First-principles data

1. GaLa2Si2 (P4/mbm), in the Y2GaSi2 lattice: hybrid DFT (HSE06) computed bandgap energy 0.0 eV
2. I6SnSr2 (C2/m), under biaxial strain of +3% in the (001) plane: r2SCAN+rVV10 computed bandgap energy 2.5 eV
3. HfP2Y (C2/m): r2SCAN+SOC computed bandgap energy 0.0 eV
4. Cd3MgS2Se2 (P3m1): hybrid DFT (HSE06) computed bandgap energy 2.1 eV
5. BaIn2N2Sr (Imma): DFT (LDA) computed bandgap energy 0.0 eV
6. Al3AsGaSb3 (R3m), +3% axial strain in the [1-100] direction: PBEsol0 computed bandgap energy 1.2 eV
7. Rb2LiBi (Cmcm), +1% biaxial strain in the (001) plane: hybrid DFT (HSE06) computed bandgap energy 0.8 eV
8. Mg4AsPN6 (Cm): DFT (r2SCAN) computed bandgap energy 3.7 eV
9. Al5AsP4 (I-4m2), uniaxially strained by -3.6% along [100], zero transverse strain: hybrid DFT (HSE06) computed bandgap energy 1.9 eV
10. AlGaIn2P4 (P3m1), at 2 gigapascals: hybrid DFT (HSE06) computed bandgap energy 1.6 eV [experiment: Al0.25Ga0.25In0.5P (alloy, F-43m) at ambient pressure: band gap 2.25 eV (disordered alloy, at direct-indirect crossover composition)]
11. indium nitride: hybrid DFT (HSE06) computed bandgap energy 0.7 eV [experiment: band gap 0.7 eV (300 K, direct)]
12. 1T-titanium ditelluride (P-3m1), in the TaTe2 lattice: HSE06+D3(BJ) computed bandgap energy 0.0 eV [experiment: unstrained TiTe2 (P-3m1): band gap 0 eV (metallic, no gap)]
13. AlGeRu2 (P4/mmm), in the Ru2GeSn lattice: hybrid DFT (HSE06) computed bandgap energy 0.0 eV
14. boron sulfide (Cmc21), -0.5% axial strain in the [100] direction: HSE12s computed bandgap energy 3.1 eV [experiment: unstrained B2S3 (phase not stated): band gap 3.7 eV]
15. MgN2Zr (R-3m), under biaxial strain of -2% in the (0001) plane: GW (G₀W₀@r2SCAN) computed bandgap energy 1.7 eV
16. Al4AsGa2Sb5 (R3): DFT-PBEsol computed bandgap energy 0.7 eV
17. Na2NiO2 (P-3m1): TASK computed bandgap energy 0.0 eV
18. Hg2SSe4TeZn4 (C2), +2.4% [100]/[010] shear strain: DD-r2SCANH computed bandgap energy 1.4 eV
19. NaLi3B2F10 (C2/m), -0.5% biaxial strain in the (001) plane: BEEF-vdW computed bandgap energy 7.4 eV
20. CdSe2Zn (R3m), under biaxial strain of +1% in the (0001) plane: hybrid DFT (HSE06) computed bandgap energy 1.7 eV [experiment: unstrained CdSe2Zn (alloy, F-43m): band gap 2.1 eV (experimental value quoted from Adachi's 2009 compilation)]
21. AlGaN4Sc2 (C2/m), at 2 gigapascals: hybrid DFT (HSE06) computed bandgap energy 2.3 eV
22. WMo2Ta (P4/mmm): SCAN computed bandgap energy 0.0 eV
23. CuGe2PdSc (I-4m2): HISS computed bandgap energy 0.0 eV
24. NbAs (I41md), +2% biaxial strain in the (110) plane, other dimensions held: hybrid DFT (HSE06) computed bandgap energy 0.0 eV [experiment: unstrained NbAs (I41md): band gap 0 eV (a metal, no gap)]